Relaxed structures from a DFT study of Ni on Si's site in Si2CN4 (Aea2)

They can include metastable forms and reference structures, such as a clean host or a free molecule. Learned potentials proposed many of the starting structures, and made any amorphous part.

A periodic cell (C12N48NiSi23, charge +1, net moment 5 μB), relaxed in HSE06 with forces of up to 0.10 eV/Å left:
84
Lattice="10.9346 0 0 5.4673 -6.963 -7.2743 5.4673 6.963 -7.2743" pbc="T T T"
C 16.41 -0.006 -14.32
C 10.815 -0.11 -14.237
C 13.67 0.016 -11.951
N 13.83 -1.169 -11.913
N 19.314 -1.179 -11.869
C 19.141 0.007 -11.892
N 13.513 1.209 -11.945
N 18.962 1.191 -11.859
Si 7.719 -4.166 -9.75
Si 13.151 -4.154 -9.712
Si 10.432 -2.81 -9.71
Si 15.847 -2.786 -9.737
Si 11.469 2.819 -9.689
Si 16.944 2.807 -9.711
Si 8.725 4.134 -9.675
Si 14.216 4.155 -9.684
C 10.94 0.002 -9.462
C 16.445 -0.017 -9.457
N 16.624 1.161 -9.473
N 10.756 -1.183 -9.42
N 16.259 -1.203 -9.381
N 11.125 1.185 -9.447
N 11.644 -3.781 -8.955
N 17.127 -3.73 -9.031
N 8.913 -3.212 -8.961
N 14.369 -3.183 -8.958
N 12.979 3.2 -8.952
N 7.512 3.162 -8.943
N 15.717 3.734 -8.949
N 10.245 3.778 -8.947
Ni 5.914 -4.255 -7.266
Si 11.489 -4.164 -7.283
Si 8.794 -2.806 -7.299
Si 14.136 -2.76 -7.305
Si 7.68 2.791 -7.274
Si 13.139 2.849 -7.278
Si 10.402 4.147 -7.276
Si 15.894 4.069 -7.279
N 13.707 -1.156 -7.111
C 13.626 0.041 -7.085
N 11.116 -5.783 -7.028
N 8.355 -1.215 -7.027
C 8.215 -0.021 -7.046
N 8.08 1.164 -7.02
N 13.54 1.229 -7.01
N 5.43 5.656 -7.006
N 10.762 5.773 -7.013
N 5.274 -5.88 -6.865
N 13.003 -3.786 -6.525
N 7.556 -3.726 -6.492
N 10.278 -3.188 -6.527
N 15.652 -3.037 -6.474
N 6.159 3.086 -6.528
N 11.623 3.185 -6.532
N 8.884 3.778 -6.537
N 14.369 3.796 -6.537
Si 11.479 2.828 -4.859
Si 8.73 4.154 -4.872
Si 14.223 4.164 -4.868
Si 7.68 -4.12 -4.805
Si 13.141 -4.147 -4.844
Si 4.924 -2.775 -4.771
Si 10.417 -2.802 -4.848
Si 6.01 2.822 -4.843
N 10.77 -1.166 -4.627
C 5.471 0.022 -4.554
C 10.937 0.02 -4.62
N 11.101 1.208 -4.561
N 5.312 -1.168 -4.513
N 5.629 1.203 -4.54
N 6.155 -3.766 -4.092
N 11.629 -3.773 -4.102
N 3.413 -3.182 -4.074
N 8.904 -3.159 -4.086
N 7.524 3.19 -4.107
N 13.014 3.172 -4.137
N 4.8 3.805 -4.11
N 10.251 3.812 -4.128
C 2.691 -0.019 -2.174
C 8.24 0.005 -2.182
N 2.482 1.166 -2.156
N 8.056 1.189 -2.184
N 2.895 -1.195 -2.137
N 8.426 -1.177 -2.132

A periodic cell (C12N48NiSi23, net moment 4 μB), relaxed in HSE06 with forces of up to 0.12 eV/Å left:
84
Lattice="10.9346 0 0 5.4673 -6.963 -7.2743 5.4673 6.963 -7.2743" pbc="T T T"
C 10.827 -0.097 -14.294
C 16.404 0.01 -14.333
N 19.301 -1.183 -11.894
C 13.67 0.019 -11.861
C 19.142 0.006 -11.903
N 18.972 1.19 -11.854
N 13.837 -1.171 -11.843
N 13.507 1.205 -11.822
Si 7.739 -4.174 -9.753
Si 13.14 -4.155 -9.711
Si 10.42 -2.797 -9.714
Si 15.843 -2.806 -9.73
Si 11.471 2.836 -9.712
Si 16.952 2.79 -9.712
Si 8.722 4.125 -9.675
Si 14.226 4.148 -9.689
N 10.737 -1.163 -9.46
C 10.931 0.02 -9.482
C 16.459 -0.039 -9.456
N 16.632 1.14 -9.479
N 11.123 1.202 -9.452
N 16.279 -1.227 -9.38
N 11.639 -3.758 -8.954
N 17.135 -3.754 -9.028
N 8.91 -3.206 -8.96
N 14.375 -3.213 -8.953
N 12.977 3.21 -8.954
N 7.517 3.141 -8.94
N 15.722 3.711 -8.948
N 10.246 3.785 -8.946
Si 11.486 -4.138 -7.278
Si 8.76 -2.835 -7.273
Si 14.167 -2.765 -7.287
Si 7.689 2.785 -7.265
Si 13.14 2.833 -7.283
Si 15.902 4.079 -7.28
Si 10.401 4.158 -7.275
Ni 5.92 -4.189 -7.186
N 13.584 -1.177 -7.205
N 8.386 -1.2 -7.069
C 8.251 -0.011 -7.059
C 13.565 0.018 -7.131
N 5.279 -5.869 -6.966
N 11.095 -5.765 -7.041
N 8.124 1.18 -7.001
N 13.529 1.213 -7.021
N 5.431 5.661 -7.008
N 10.776 5.785 -7.027
N 7.604 -3.797 -6.501
N 13 -3.791 -6.528
N 10.288 -3.157 -6.53
N 15.654 -2.944 -6.482
N 6.163 3.09 -6.527
N 11.624 3.19 -6.533
N 8.882 3.8 -6.532
N 14.373 3.782 -6.544
Si 13.152 -4.143 -4.853
Si 11.481 2.826 -4.861
Si 8.727 4.17 -4.861
Si 14.224 4.161 -4.879
Si 7.684 -4.123 -4.841
Si 4.916 -2.756 -4.808
Si 10.419 -2.806 -4.849
Si 6.01 2.811 -4.843
N 10.8 -1.173 -4.6
C 10.95 0.015 -4.61
N 11.099 1.207 -4.565
C 5.45 0.021 -4.488
N 5.628 1.204 -4.53
N 5.267 -1.158 -4.376
N 6.154 -3.753 -4.111
N 11.632 -3.786 -4.104
N 3.41 -3.178 -4.069
N 8.909 -3.159 -4.087
N 7.524 3.19 -4.107
N 13.016 3.174 -4.139
N 4.796 3.801 -4.114
N 10.252 3.801 -4.124
C 2.691 -0.035 -2.181
C 8.234 -0.003 -2.182
N 2.531 1.155 -2.215
N 7.999 1.171 -2.209
N 2.846 -1.218 -2.097
N 8.468 -1.177 -2.11

A periodic cell (C12N48NiSi23, charge -1, net moment 3 μB), relaxed in HSE06 with forces of up to 0.21 eV/Å left:
84
Lattice="10.9346 0 0 5.4673 -6.963 -7.2743 5.4673 6.963 -7.2743" pbc="T T T"
C 16.395 0.023 -14.334
C 10.816 -0.091 -14.212
N 13.834 -1.16 -11.896
N 19.345 -1.176 -11.898
C 19.14 0.006 -11.901
C 13.66 0.027 -11.85
N 18.922 1.182 -11.847
N 13.486 1.208 -11.744
Si 7.694 -4.166 -9.727
Si 13.157 -4.132 -9.703
Si 15.906 -2.864 -9.699
Si 10.414 -2.81 -9.71
Si 11.467 2.843 -9.712
Si 16.94 2.781 -9.713
Si 8.711 4.129 -9.682
Si 14.225 4.152 -9.692
N 10.763 -1.168 -9.481
C 10.936 0.018 -9.49
C 16.42 -0.04 -9.478
N 16.563 1.152 -9.486
N 16.272 -1.226 -9.421
N 11.105 1.206 -9.45
N 17.105 -3.871 -9.062
N 11.645 -3.758 -8.952
N 8.911 -3.196 -8.961
N 12.977 3.212 -8.955
N 15.725 3.733 -8.952
N 14.38 -3.192 -8.949
N 7.516 3.125 -8.945
N 10.239 3.789 -8.947
Si 11.482 -4.121 -7.276
Si 8.729 -2.862 -7.277
Si 14.183 -2.763 -7.283
Si 7.693 2.778 -7.269
Si 13.15 2.846 -7.283
Si 15.917 4.1 -7.283
Si 10.403 4.161 -7.28
Ni 5.895 -4.239 -7.238
N 13.585 -1.169 -7.176
C 8.229 -0.028 -7.051
C 13.571 0.027 -7.116
N 11.092 -5.753 -7.028
N 8.34 -1.219 -7.049
N 8.128 1.169 -7.001
N 13.54 1.224 -7.016
N 5.491 5.671 -7.021
N 10.761 5.798 -7.042
N 5.21 -5.874 -6.793
N 7.595 -3.85 -6.509
N 12.995 -3.78 -6.526
N 10.276 -3.144 -6.533
N 15.671 -2.943 -6.494
N 6.168 3.091 -6.529
N 11.637 3.213 -6.534
N 8.89 3.79 -6.534
N 14.385 3.796 -6.542
Si 13.142 -4.141 -4.853
Si 10.412 -2.801 -4.851
Si 11.483 2.843 -4.857
Si 8.745 4.174 -4.86
Si 14.229 4.152 -4.869
Si 7.674 -4.126 -4.848
Si 4.916 -2.762 -4.826
Si 6.028 2.811 -4.842
N 10.792 -1.171 -4.58
C 10.948 0.018 -4.63
N 11.102 1.206 -4.633
C 5.456 0.017 -4.485
N 5.685 1.191 -4.54
N 5.225 -1.153 -4.362
N 11.626 -3.777 -4.105
N 6.156 -3.739 -4.104
N 3.413 -3.193 -4.075
N 8.902 -3.155 -4.091
N 7.535 3.205 -4.102
N 13.015 3.181 -4.137
N 4.804 3.785 -4.114
N 10.259 3.812 -4.123
N 2.693 1.167 -2.274
C 2.749 -0.028 -2.215
C 8.238 0.007 -2.187
N 8.022 1.185 -2.213
N 2.809 -1.225 -2.113
N 8.449 -1.173 -2.115

A periodic cell (C12N48NiSi23, charge -2, net moment 2 μB), relaxed in HSE06:
84
Lattice="10.9346 0 0 5.4673 -6.963 -7.2743 5.4673 6.963 -7.2743" pbc="T T T"
C 16.378 0.035 -14.348
C 10.827 -0.138 -13.94
N 13.797 -1.15 -11.921
N 19.378 -1.181 -11.919
C 19.126 -0.008 -11.912
C 13.653 0.041 -11.837
N 18.844 1.154 -11.846
N 13.516 1.222 -11.692
Si 7.674 -4.144 -9.739
Si 13.165 -4.12 -9.708
Si 15.912 -2.858 -9.703
Si 10.414 -2.813 -9.721
Si 11.474 2.849 -9.726
Si 16.941 2.802 -9.715
Si 8.722 4.132 -9.697
Si 14.225 4.154 -9.698
N 10.77 -1.165 -9.521
N 16.226 -1.194 -9.463
C 10.937 0.022 -9.517
C 16.407 -0.015 -9.487
N 11.099 1.211 -9.46
N 16.582 1.175 -9.463
N 17.101 -3.855 -9.111
N 11.648 -3.755 -8.963
N 8.915 -3.194 -8.972
N 14.375 -3.174 -8.961
N 12.983 3.207 -8.958
N 10.245 3.79 -8.951
N 15.726 3.75 -8.955
N 7.518 3.15 -8.949
Ni 5.889 -4.387 -7.252
Si 11.484 -4.107 -7.283
Si 8.729 -2.877 -7.276
Si 14.208 -2.773 -7.278
Si 7.693 2.778 -7.28
Si 13.139 2.837 -7.287
Si 15.923 4.113 -7.279
Si 10.399 4.168 -7.286
N 13.563 -1.182 -7.183
N 11.062 -5.74 -7.059
N 8.361 -1.213 -7.077
C 8.252 -0.025 -7.078
C 13.538 0.011 -7.121
N 8.16 1.176 -7.032
N 13.49 1.21 -7.018
N 5.497 5.655 -7.014
N 10.757 5.807 -7.044
N 14.384 3.773 -6.556
N 7.637 -3.865 -6.507
N 13 -3.799 -6.535
N 10.302 -3.109 -6.543
N 15.666 -2.942 -6.502
N 6.164 3.061 -6.539
N 11.631 3.224 -6.536
N 8.884 3.799 -6.544
N 5.272 -5.97 -6.314
Si 13.142 -4.155 -4.86
Si 7.68 -4.12 -4.869
Si 4.915 -2.785 -4.862
Si 10.415 -2.786 -4.858
Si 6.033 2.792 -4.851
Si 11.479 2.866 -4.854
Si 14.242 4.141 -4.889
Si 8.735 4.191 -4.871
N 10.787 -1.151 -4.582
C 10.938 0.039 -4.634
N 11.084 1.229 -4.638
C 5.453 0.003 -4.483
N 5.715 1.174 -4.519
N 5.192 -1.159 -4.376
N 13.027 3.18 -4.163
N 11.631 -3.759 -4.108
N 6.174 -3.715 -4.102
N 3.422 -3.23 -4.075
N 8.912 -3.144 -4.093
N 7.54 3.201 -4.112
N 4.81 3.77 -4.123
N 10.252 3.845 -4.142
N 2.669 1.177 -2.282
N 2.847 -1.212 -2.159
C 2.755 -0.015 -2.241
C 8.23 0.013 -2.189
N 8.041 1.196 -2.202
N 8.411 -1.172 -2.13

A periodic cell (C12N48NiSi23, charge -3, net moment 1 μB), relaxed in HSE06:
84
Lattice="10.9346 0 0 5.4673 -6.963 -7.2743 5.4673 6.963 -7.2743" pbc="T T T"
C 21.508 -0.108 -14.283
C 16.441 0.03 -14.333
N 19.337 -1.204 -11.889
C 19.159 -0.017 -11.896
C 13.642 0.075 -11.885
N 13.356 1.236 -11.883
N 13.94 -1.093 -11.827
N 18.952 1.161 -11.83
Si 7.723 -4.213 -9.732
Si 13.196 -4.114 -9.69
Si 10.435 -2.813 -9.708
Si 16.945 2.733 -9.678
Si 11.481 2.873 -9.701
Si 14.248 4.139 -9.673
Si 15.982 -2.965 -9.648
Si 8.71 4.114 -9.636
N 10.783 -1.156 -9.54
C 10.959 0.03 -9.528
N 11.131 1.218 -9.476
N 16.382 -1.295 -9.386
C 16.474 -0.106 -9.438
N 16.564 1.101 -9.448
N 17.126 -4.05 -9.186
N 8.942 -3.208 -8.967
N 11.679 -3.739 -8.939
N 14.411 -3.191 -8.935
N 7.526 3.091 -8.91
N 12.985 3.222 -8.926
N 15.744 3.715 -8.929
N 10.241 3.774 -8.901
Si 11.522 -4.101 -7.26
Si 8.773 -2.823 -7.284
Si 14.215 -2.735 -7.261
N 13.436 -1.178 -7.316
Si 13.148 2.832 -7.258
Si 15.938 4.142 -7.256
Ni 5.806 -4.264 -7.164
N 8.592 -1.114 -7.202
C 13.482 0.008 -7.177
Si 7.709 2.804 -7.224
Si 10.42 4.167 -7.243
N 15.746 -5.935 -7.064
C 8.368 0.046 -7.061
N 11.126 -5.745 -7.044
N 13.51 1.203 -7.007
N 10.826 5.802 -7.03
N 8.181 1.224 -6.877
N 5.499 5.665 -6.893
N 13.024 -3.777 -6.497
N 7.598 -3.637 -6.492
N 10.324 -3.136 -6.515
N 6.179 3.092 -6.513
N 11.639 3.205 -6.5
N 14.394 3.77 -6.543
N 8.893 3.854 -6.508
N 15.625 -2.698 -6.419
Si 7.622 -4.043 -4.906
Si 14.258 4.128 -4.878
Si 13.172 -4.155 -4.831
Si 10.425 -2.838 -4.822
Si 4.889 -2.689 -4.795
Si 6.063 2.823 -4.83
Si 11.509 2.828 -4.808
Si 8.781 4.231 -4.824
N 11.118 1.173 -4.66
C 10.966 -0.013 -4.611
N 10.812 -1.204 -4.527
N 5.767 1.195 -4.524
C 5.451 0.048 -4.372
N 5.146 -1.092 -4.159
N 13.081 3.124 -4.167
N 11.64 -3.826 -4.079
N 6.159 -3.64 -4.059
N 8.922 -3.195 -4.059
N 7.56 3.255 -4.085
N 4.828 3.774 -4.105
N 10.281 3.813 -4.109
N 3.411 -3.21 -4.016
N 2.862 1.136 -2.328
N 8 1.177 -2.267
C 2.82 -0.053 -2.201
C 8.255 0.008 -2.201
N 8.483 -1.171 -2.116
N 2.793 -1.25 -2.038

A periodic cell (C12N48NiSi23, charge -4, net moment 2 μB), relaxed in HSE06 with forces of up to 0.13 eV/Å left:
84
Lattice="10.9346 0 0 5.4673 -6.963 -7.2743 5.4673 6.963 -7.2743" pbc="T T T"
C 21.509 -0.11 -14.296
N 13.323 1.242 -11.965
N 19.333 -1.193 -11.897
C 19.141 -0.008 -11.898
C 13.604 0.081 -11.923
N 13.869 -1.091 -11.807
N 18.947 1.171 -11.812
Si 7.69 -4.197 -9.748
Si 13.168 -4.113 -9.716
Si 15.942 -2.952 -9.669
Si 10.427 -2.831 -9.728
Si 16.919 2.752 -9.696
Si 11.443 2.88 -9.715
Si 8.69 4.116 -9.655
Si 14.215 4.135 -9.691
N 10.791 -1.168 -9.576
C 10.947 0.021 -9.558
C 16.429 -0.086 -9.465
N 16.534 1.12 -9.466
N 11.102 1.213 -9.504
N 16.32 -1.273 -9.415
N 17.103 -4.005 -9.189
N 11.654 -3.767 -8.96
N 8.925 -3.205 -8.992
N 14.375 -3.182 -8.95
N 7.497 3.099 -8.926
N 12.956 3.213 -8.945
N 15.715 3.727 -8.943
N 10.212 3.78 -8.92
Si 11.478 -4.205 -7.265
Si 8.776 -2.809 -7.308
Si 14.174 -2.741 -7.273
N 13.412 -1.174 -7.326
N 8.631 -1.089 -7.268
Si 13.106 2.836 -7.272
Si 15.906 4.136 -7.267
Si 10.41 4.255 -7.253
Ni 5.8 -4.246 -7.171
C 13.459 0.012 -7.189
Si 7.688 2.817 -7.239
N 15.778 -5.931 -7.091
C 8.361 0.058 -7.1
N 13.492 1.208 -7.022
N 11.119 -5.778 -6.899
N 8.125 1.223 -6.892
N 5.467 5.655 -6.89
N 10.789 5.821 -6.895
N 14.36 3.774 -6.562
N 12.996 -3.778 -6.522
N 7.568 -3.557 -6.502
N 10.311 -3.136 -6.543
N 6.146 3.084 -6.533
N 11.597 3.19 -6.528
N 8.863 3.859 -6.53
N 15.592 -2.696 -6.443
Si 13.134 -4.157 -4.861
Si 7.595 -4.028 -4.934
Si 10.4 -2.843 -4.855
Si 14.229 4.137 -4.895
Si 8.755 4.246 -4.855
Si 4.852 -2.698 -4.82
Si 6.041 2.819 -4.849
Si 11.475 2.843 -4.84
N 11.103 1.18 -4.66
N 10.752 -1.194 -4.56
C 10.93 -0.005 -4.63
N 5.756 1.19 -4.535
C 5.43 0.043 -4.394
N 5.115 -1.096 -4.201
N 13.046 3.142 -4.183
N 11.62 -3.8 -4.086
N 6.131 -3.636 -4.079
N 8.903 -3.209 -4.072
N 7.531 3.264 -4.11
N 4.798 3.761 -4.128
N 10.243 3.807 -4.12
N 3.38 -3.214 -4.037
N 2.793 1.142 -2.347
N 8.038 1.184 -2.318
C 2.779 -0.047 -2.227
C 8.237 0.007 -2.232
N 2.755 -1.247 -2.086
N 8.44 -1.177 -2.143
C 5.488 0.022 -0.123

A periodic cell (C12N48NiSi23, net moment 2 μB), relaxed in HSE06:
84
Lattice="10.9346 0 0 5.4673 -6.963 -7.2743 5.4673 6.963 -7.2743" pbc="T T T"
C 16.391 0.014 -14.331
C 10.856 -0.093 -14.218
N 13.824 -1.181 -11.892
N 19.333 -1.18 -11.882
C 13.663 0.009 -11.85
C 19.132 0.003 -11.9
N 18.917 1.178 -11.859
N 13.506 1.193 -11.749
Si 7.733 -4.168 -9.749
Si 13.151 -4.148 -9.708
Si 10.424 -2.801 -9.715
Si 15.843 -2.785 -9.734
Si 11.469 2.833 -9.715
Si 16.947 2.813 -9.72
Si 8.73 4.125 -9.695
Si 14.213 4.146 -9.702
N 10.762 -1.171 -9.453
C 10.93 0.017 -9.478
C 16.472 -0.02 -9.458
N 11.094 1.203 -9.45
N 16.63 1.16 -9.466
N 16.312 -1.214 -9.4
N 11.639 -3.77 -8.961
N 17.118 -3.763 -9.022
N 8.907 -3.201 -8.962
N 14.37 -3.175 -8.961
N 12.976 3.204 -8.958
N 15.713 3.726 -8.957
N 10.246 3.788 -8.953
N 7.51 3.169 -8.948
Si 11.486 -4.135 -7.283
Si 8.751 -2.853 -7.269
Si 14.176 -2.765 -7.283
Si 7.687 2.781 -7.28
Si 13.143 2.842 -7.287
Si 15.904 4.084 -7.289
Si 10.4 4.158 -7.283
Ni 5.915 -4.226 -7.179
N 13.617 -1.171 -7.141
C 8.228 -0.031 -7.072
C 13.577 0.025 -7.104
N 8.103 1.162 -7.053
N 5.455 5.672 -7.072
N 11.088 -5.762 -7.04
N 8.354 -1.221 -7.048
N 13.523 1.22 -7.024
N 10.753 5.79 -7.026
N 5.316 -5.875 -6.752
N 7.613 -3.846 -6.507
N 13.001 -3.792 -6.535
N 10.288 -3.149 -6.537
N 15.668 -2.963 -6.498
N 6.164 3.091 -6.531
N 11.631 3.206 -6.534
N 8.889 3.774 -6.537
N 14.376 3.794 -6.545
Si 13.146 -4.146 -4.86
Si 10.413 -2.8 -4.857
Si 11.483 2.834 -4.865
Si 8.727 4.157 -4.871
Si 14.23 4.159 -4.875
Si 7.685 -4.144 -4.841
Si 4.93 -2.772 -4.825
Si 6.012 2.804 -4.844
N 10.769 -1.162 -4.597
C 10.94 0.023 -4.614
N 11.108 1.212 -4.575
C 5.455 0.015 -4.497
N 5.63 1.2 -4.508
N 5.272 -1.165 -4.415
N 6.162 -3.757 -4.11
N 11.633 -3.767 -4.11
N 3.421 -3.197 -4.085
N 8.908 -3.166 -4.098
N 7.529 3.179 -4.109
N 13.017 3.173 -4.138
N 4.803 3.799 -4.116
N 10.254 3.807 -4.123
N 2.878 -1.201 -2.166
N 8.408 -1.18 -2.158
C 2.681 -0.026 -2.197
C 8.239 0.006 -2.185
N 2.475 1.16 -2.176
N 8.075 1.195 -2.165

A periodic cell (C12N48NiSi23, charge +2), relaxed in HSE06 with forces of up to 0.11 eV/Å left:
84
Lattice="10.9346 0 0 5.4673 -6.963 -7.2743 5.4673 6.963 -7.2743" pbc="T T T"
C 10.744 0.011 -14.264
C 16.416 -0.022 -14.305
N 13.822 -1.216 -11.858
N 19.273 -1.175 -11.865
C 13.661 -0.032 -11.92
C 19.124 0.016 -11.889
N 13.493 1.157 -11.937
N 18.984 1.205 -11.868
Si 7.719 -4.158 -9.698
Si 13.125 -4.19 -9.718
Si 10.436 -2.798 -9.709
Si 15.828 -2.792 -9.715
Si 11.464 2.808 -9.703
Si 16.956 2.823 -9.717
Si 14.195 4.125 -9.704
Si 8.747 4.151 -9.704
C 10.944 -0.001 -9.456
C 16.43 -0.005 -9.457
N 11.083 1.187 -9.464
N 16.662 1.164 -9.459
N 10.804 -1.191 -9.392
N 16.176 -1.182 -9.405
N 11.623 -3.804 -8.959
N 8.916 -3.183 -8.967
N 14.359 -3.235 -8.956
N 7.515 3.205 -8.956
N 12.976 3.168 -8.951
N 15.71 3.74 -8.957
N 10.254 3.784 -8.956
N 17.147 -3.659 -8.939
Ni 5.949 -4.236 -7.264
Si 11.465 -4.183 -7.289
Si 8.748 -2.776 -7.313
Si 14.159 -2.799 -7.309
Si 7.676 2.827 -7.284
Si 13.132 2.823 -7.275
Si 10.412 4.134 -7.275
Si 15.853 4.094 -7.294
N 13.799 -1.181 -7.075
C 8.162 0.003 -7.055
C 13.676 0.015 -7.059
N 16.224 5.79 -7.094
N 11.117 -5.797 -6.996
N 8.324 -1.189 -7.028
N 7.992 1.184 -7.038
N 13.549 1.202 -7.006
N 10.783 5.757 -7.011
N 5.173 -5.737 -6.82
N 7.558 -3.826 -6.565
N 12.972 -3.769 -6.53
N 10.222 -3.223 -6.533
N 15.723 -3.029 -6.549
N 6.165 3.213 -6.53
N 11.625 3.16 -6.516
N 8.901 3.765 -6.527
N 14.35 3.801 -6.523
Si 13.144 -4.129 -4.854
Si 10.387 -2.83 -4.854
Si 5.99 2.834 -4.859
Si 8.728 4.121 -4.856
Si 7.665 -4.18 -4.84
Si 4.96 -2.783 -4.823
Si 11.47 2.795 -4.842
Si 14.201 4.17 -4.843
N 10.737 -1.194 -4.655
N 5.355 -1.172 -4.566
C 5.458 0.024 -4.63
C 10.934 -0.012 -4.629
N 5.554 1.216 -4.643
N 11.131 1.169 -4.548
N 6.156 -3.789 -4.114
N 11.626 -3.773 -4.111
N 3.434 -3.16 -4.111
N 8.882 -3.212 -4.103
N 7.508 3.155 -4.11
N 12.989 3.179 -4.086
N 4.79 3.821 -4.11
N 10.247 3.766 -4.098
N 2.915 -1.174 -2.172
C 2.695 -0.002 -2.16
C 8.208 -0.03 -2.196
N 8.013 1.151 -2.192
N 8.417 -1.208 -2.141
N 2.464 1.18 -2.086

A periodic cell (C12N48NiSi23, charge +2, net moment 4 μB), relaxed in HSE06 with forces of up to 0.30 eV/Å left:
84
Lattice="10.9346 0 0 5.4673 -6.963 -7.2743 5.4673 6.963 -7.2743" pbc="T T T"
C 10.82 -0.188 -14.276
C 16.401 0 -14.309
N 13.469 1.205 -12.066
C 13.646 0.015 -11.995
N 13.803 -1.167 -11.904
N 19.307 -1.165 -11.914
C 19.135 0.023 -11.903
N 18.972 1.209 -11.849
Si 7.722 -4.159 -9.744
Si 13.137 -4.166 -9.71
Si 10.435 -2.799 -9.712
Si 15.823 -2.768 -9.741
Si 11.444 2.821 -9.684
Si 16.956 2.794 -9.73
Si 14.196 4.146 -9.685
Si 8.716 4.156 -9.68
C 10.927 0.007 -9.451
N 16.665 1.15 -9.481
N 10.765 -1.181 -9.399
C 16.457 -0.021 -9.446
N 11.09 1.193 -9.45
N 16.243 -1.202 -9.348
N 11.633 -3.788 -8.955
N 17.119 -3.704 -9.025
N 8.911 -3.196 -8.966
N 14.358 -3.193 -8.96
N 12.958 3.199 -8.952
N 15.691 3.669 -8.957
N 7.499 3.194 -8.941
N 10.231 3.797 -8.949
Ni 5.916 -4.307 -7.289
Si 11.478 -4.164 -7.283
Si 8.8 -2.783 -7.311
Si 14.122 -2.756 -7.313
Si 7.682 2.802 -7.28
Si 13.109 2.845 -7.277
Si 15.862 3.962 -7.298
Si 10.392 4.162 -7.274
N 5.518 5.599 -7.24
N 13.779 -1.147 -7.092
C 13.64 0.045 -7.079
N 11.118 -5.778 -7.012
N 8.332 -1.212 -6.999
C 8.188 -0.017 -7.045
N 8.048 1.166 -7.046
N 13.504 1.228 -7.016
N 10.741 5.783 -7.003
N 5.198 -5.978 -6.803
N 12.996 -3.779 -6.531
N 7.539 -3.706 -6.505
N 10.266 -3.183 -6.531
N 15.642 -3.09 -6.477
N 6.159 3.101 -6.508
N 11.607 3.195 -6.526
N 8.876 3.782 -6.537
N 14.355 3.793 -6.539
Si 10.405 -2.798 -4.853
Si 11.465 2.826 -4.855
Si 8.717 4.152 -4.872
Si 14.208 4.171 -4.864
Si 7.663 -4.113 -4.802
Si 13.139 -4.133 -4.849
Si 4.918 -2.775 -4.771
Si 5.998 2.819 -4.819
N 5.345 -1.173 -4.597
N 10.753 -1.165 -4.624
C 5.467 0.022 -4.586
C 10.921 0.022 -4.613
N 5.594 1.208 -4.526
N 11.084 1.21 -4.545
N 6.137 -3.774 -4.092
N 11.623 -3.767 -4.112
N 3.405 -3.158 -4.078
N 8.889 -3.168 -4.085
N 7.518 3.184 -4.102
N 13.008 3.169 -4.131
N 4.793 3.824 -4.114
N 10.241 3.823 -4.126
N 2.899 -1.162 -2.173
C 8.251 -0.006 -2.171
N 8.051 1.175 -2.186
N 8.475 -1.182 -2.092
C 2.656 0.004 -2.148
N 2.395 1.181 -2.053

A periodic cell (C12N48NiSi23, charge +2, net moment 2 μB), relaxed in HSE06 with forces of up to 0.49 eV/Å left:
84
Lattice="10.9346 0 0 5.4673 -6.963 -7.2743 5.4673 6.963 -7.2743" pbc="T T T"
C 10.778 -0.162 -14.254
C 16.404 0.003 -14.306
C 13.664 0.01 -11.976
N 13.493 1.201 -12.033
N 13.815 -1.173 -11.899
N 19.32 -1.17 -11.916
C 19.144 0.017 -11.897
N 18.978 1.202 -11.836
Si 7.722 -4.159 -9.738
Si 13.149 -4.161 -9.708
Si 10.438 -2.795 -9.708
Si 15.839 -2.772 -9.733
Si 11.46 2.827 -9.685
Si 16.964 2.798 -9.726
Si 8.73 4.156 -9.681
Si 14.21 4.152 -9.683
C 10.937 0.012 -9.452
N 11.107 1.197 -9.451
N 16.66 1.154 -9.477
N 10.765 -1.175 -9.4
C 16.462 -0.019 -9.442
N 16.257 -1.202 -9.345
N 11.642 -3.778 -8.954
N 17.131 -3.701 -9.01
N 8.916 -3.198 -8.961
N 14.369 -3.192 -8.956
N 12.972 3.206 -8.951
N 15.706 3.685 -8.954
N 7.512 3.192 -8.942
N 10.246 3.802 -8.947
Ni 5.926 -4.316 -7.277
Si 11.49 -4.163 -7.283
Si 8.804 -2.783 -7.303
Si 14.137 -2.763 -7.308
Si 7.695 2.802 -7.28
Si 13.122 2.844 -7.278
Si 15.874 3.986 -7.295
Si 10.407 4.16 -7.271
N 5.513 5.63 -7.225
N 13.788 -1.153 -7.077
C 13.651 0.04 -7.073
N 11.113 -5.774 -7.016
N 8.316 -1.218 -6.991
C 8.183 -0.02 -7.041
N 8.049 1.163 -7.044
N 13.519 1.223 -7.019
N 10.753 5.784 -6.994
N 5.119 -5.953 -6.777
N 13.006 -3.781 -6.524
N 7.575 -3.746 -6.508
N 10.279 -3.179 -6.529
N 15.656 -3.104 -6.479
N 6.174 3.115 -6.513
N 11.623 3.193 -6.521
N 8.89 3.779 -6.532
N 14.366 3.791 -6.535
Si 8.733 4.151 -4.867
Si 14.22 4.165 -4.86
Si 7.69 -4.12 -4.801
Si 13.148 -4.14 -4.842
Si 4.934 -2.778 -4.775
Si 10.419 -2.792 -4.848
Si 6.012 2.825 -4.825
Si 11.477 2.83 -4.849
N 5.352 -1.17 -4.622
N 10.772 -1.16 -4.62
C 5.481 0.025 -4.599
C 10.932 0.028 -4.61
N 5.617 1.209 -4.531
N 11.087 1.217 -4.544
N 6.162 -3.77 -4.096
N 11.634 -3.765 -4.108
N 3.419 -3.163 -4.08
N 8.907 -3.159 -4.082
N 7.529 3.184 -4.101
N 13.02 3.166 -4.128
N 4.806 3.823 -4.111
N 10.255 3.825 -4.12
N 2.909 -1.162 -2.171
C 8.258 -0.001 -2.167
N 8.055 1.179 -2.185
N 8.483 -1.177 -2.085
C 2.666 0.004 -2.145
N 2.402 1.181 -2.05
